Simulation summary

We ran DSH on Y₄Se₃SCl₄ in Fmm2, No. 42 (strained +0.75% in shear between [100] and [001]) and found that its calculated bandgap energy is 4.2 eV.
We ran HSE06 hybrid DFT on Ga₂AlP₂Bi in Imm2, No. 44 (cell parameters taken from Ga₂AlP₂Sb) and found that its calculated bandgap energy is 0.9 eV.
When C₅N₄ in R3c, No. 161 (at 1.5 GPa) is calculated with rVV10, the calculated bandgap energy is 5.4 eV.
We ran TM on SrCd₂Ag₃ in P6/mmm, No. 191 and found that its calculated bandgap energy is 0.0 eV.
When SrMgZn in P4/nmm is calculated with vdW-DF3-opt2, the calculated bandgap energy is 0.0 eV.
We ran DFT-LDA on Mg2HgZn5Se8 in P3m1 (on the lattice of Mg2HgZn5S8) and found that its calculated bandgap energy is 0.8 eV.
When SrCaCuGa in Amm2, No. 38 is calculated with DFT-LDA, the calculated bandgap energy is 0.0 eV.
When LuNi₄Ge in F4̄3m, No. 216 (cell parameters taken from LuNi₄Sn) is calculated with LDA (VWN), the calculated bandgap energy is 0.0 eV.
We ran TM on ZrGaGe₂ in I4/mmm, No. 139 and found that its calculated bandgap energy is 0.0 eV.
We ran r2SCAN meta-GGA on Nb₂OsNiSn₂ in I4̄2d, No. 122 and found that its calculated bandgap energy is 0.4 eV.
When NbTiMo₂Si₄ in Pm, No. 6 is calculated with DFT (PBEsol), the calculated bandgap energy is 0.0 eV.
When Mn₂Co₄In₃Ga₃ in I4/mmm, No. 139 is calculated with HSEsol, the calculated bandgap energy is 0.0 eV.
When NbIr₂Pt in P4/mmm, No. 123 is calculated with HSE06 hybrid DFT, the calculated bandgap energy is 0.0 eV.
Experiment gives Ar (Fm-3m) at ambient pressure an optical gap of 12.06 eV (n=1 exciton in vacuum-ultraviolet absorption). When Ar in Pm-3n (at 3 GPa) is calculated with r2SCAN+D3(BJ), the calculated bandgap energy is 9.6 eV.
We ran GW (G₀W₀@HSE06) on CaCu2SiTe4 in I-42m (remark: doubtful: the k-mesh, or the interpolation on it, may be too coarse) and found that its calculated bandgap energy is 1.8 eV.
When Mg₄HgS₅ in R3m, No. 160 is calculated with GW (G₀W₀@r2SCAN), the calculated bandgap energy is 2.6 eV.
We ran LDA+SOC on AlB2As3 in I-4m2 and found that its calculated bandgap energy is 0.4 eV.
When Pb₆S₅Te in C2/m, No. 12 is calculated with GW (G₀W₀@r2SCAN), the calculated bandgap energy is 0.9 eV.
We ran HISS on RbAgAu₂Se₂ in C2/m, No. 12 (cell parameters taken from CsAgAu₂Se₂) and found that its calculated bandgap energy is 2.5 eV.
When Cd2Zn2S3Se in Cmm2 (+3.6% uniaxial strain along [010], other dimensions held) is calculated with HSE06 hybrid DFT, the calculated bandgap energy is 2.1 eV.
We ran r2SCAN meta-GGA on Be₂SnGeAs₄ in I4̄, No. 82 and found that its calculated bandgap energy is 0.9 eV.
When SrPdCd₄ in P6̄m2, No. 187 (cell parameters taken from SrPdAg₄) is calculated with HISS+SOC, the calculated bandgap energy is 0.0 eV.
We ran SOGGA11-X on Mg₂SnGeAs₄ in I4̄, No. 82 and found that its calculated bandgap energy is 2.9 eV.
We ran optB88-vdW on InGaNAs in Pmc2₁, No. 26 and found that its calculated bandgap energy is 0.0 eV.
When In₂BiSbO₈ in Immm, No. 71 is calculated with HISS+SOC, the calculated bandgap energy is 2.8 eV.
We ran HSE06 hybrid DFT on Sr₇CaAs₄ in R3m, No. 160 and found that its calculated bandgap energy is 0.0 eV.
We ran PBEsol+U on Zr₂Co₂BiSb in P4̄m2, No. 115 ((1,1) superlattice) and found that its calculated bandgap energy is 1.0 eV.
When InB₃N₄ in P4̄3m, No. 215 (+1% biaxial strain parallel to (111)) is calculated with DFT-LDA, the calculated bandgap energy is 3.3 eV.
Experimentally, unstrained Ta2O5 (phase not stated) has a band gap of 4.2 eV (300 K). When Ta2O5 in Cmmm (+3.6% shear strain between [100] and [010]) is calculated with HISS+SOC, the calculated bandgap energy is 4.4 eV.
When BaZnS₂ in R3̄m, No. 166 is calculated with GW (G₀W₀@r2SCAN), the calculated bandgap energy is 4.6 eV.
We ran HSE06 hybrid DFT on Cd₅ZnS₅Te in Cm, No. 8 and found that its calculated bandgap energy is 0.4 eV.
Measurements on unstrained TiAl (phase not stated) find a band gap of 0 eV (metallic, no gap). When γ-titanium aluminide (uniaxial ε_[001] = -3%, ε⊥ = 0) is calculated with HSE06 hybrid DFT, the calculated bandgap energy is 0.0 eV.